DFT results

Within GGA-PBE, a neutral Ta vacancy in Li2TaNbO6 (R3) (40-atom cell) is found to have a M_tot per cell of 4.999 μB and a highest spin magnetic moment among all atomic sites of 0.822 μB. The (010) surface of AlGa3N4 (Cm) (6.3 Å film) was studied in HSEsol, where its ionization energy equals 6.74 eV. Within r2SCAN+D3(BJ), SnO2 (P42/nmc) is found to have a maximum zone-centre phonon frequency ω_max of the modelled cell of 742.5 cm-1. A (010) slab of orthorhombic PdSr2O3 (Immm, #71) (7.9 Å film) was studied in GGA-PBEsol, where its surface energy per unit area equals 1.18 J/m2. A neutral oxygen vacancy (4-fold site) in monoclinic ScTaO4 (scandium tantalate) (C2/c, #15) (24-atom cell, from the pure elements) was studied in r2SCAN+rVV10 (remark: doubtful: it includes the strain energy of another functional's geometry), where its formation energy equals 6.29 eV. A neutral Mg vacancy (site 3 of 3) in MgZnSe2 (P3m1) (36-atom cell) was studied in GGA-PBE, where its average outward movement of the atoms coordinating the defect site equals -0.101 angstrom and its largest displacement magnitude among host-lattice atoms equals 0.143 angstrom. Within GGA-PBEsol, tetragonal Sn4PbSe5 (I4/mmm, #139) is found to have a lattice constant a of 4.226 angstrom and a cell parameter along the c axis of 29.90 angstrom. Copper on the mercury site in tetragonal HgMg2SeTe2 (I-4m2, #119) (1 in 5) was studied in PET-OMAD-S (machine-learned potential), where its ΔE_sub equals 0.44 eV. Within GGA-PBE, zinc on the nickel site in orthorhombic NiSi (nickel monosilicide) (Pmmn, #59) (under +0.75% of biaxial strain in the (001) plane, 12.5% Zn) is found to have an electronic density of states near the Fermi level (within about 0.4 eV) of 0.385 states/eV per atom. Within r²SCAN, a (100) slab of Ruddlesden-Popper rubidium tetrachlorocadmate (5.2 Å film) (remark: doubtful: it includes the strain energy of another functional's geometry) is found to have a surface energy per unit area of 0.16 J/m2. tetragonal Al10RuTi5 (P4mm, #99) was studied in MACE-MPA-0 (machine-learned potential), where its E_f equals -0.44 eV atom⁻¹. Pt4GeSi3 (P21/m) was studied in PET-OMAD-S (machine-learned potential), where its G_Hill equals 62.48 GPa, its VRH-averaged elastic modulus E equals 167.9 GPa and its Hill-averaged Poisson ratio equals 0.343. monoclinic Bi2Sc2As3I3 (C2/m, #12) was studied in PBE+D3(BJ), where its lattice constant a equals 19.33 angstrom, its cell length b equals 3.986 angstrom, its cell parameter along the c axis equals 7.563 angstrom, its calculated density equals 6.372 g cm⁻³, its nearest-neighbor distance averaged over all atoms equals 2.797 angstrom and its lattice angle β of the conventional cell equals 95.27 degrees. Ga substituting for Ti in TiSnO4 (F-43m) (1 in 4) was studied in GGA-PBEsol, where its M_tot per cell equals 1 μB and its highest spin magnetic moment among all atomic sites equals 0.158 μB. Within SevenNet-0 (machine-learned potential), simple cubic Ge (Pm-3m) is found to have a V/N of 19.5 Å^3/atom. Experimentally, Ge (Fd-3m) has a volume of 22.63 Å³/atom (298 K, diffraction). Within GGA-PBE, orthorhombic W2Ta (Fmmm, #69) is found to have a V/N of 16.7 Å^3/atom.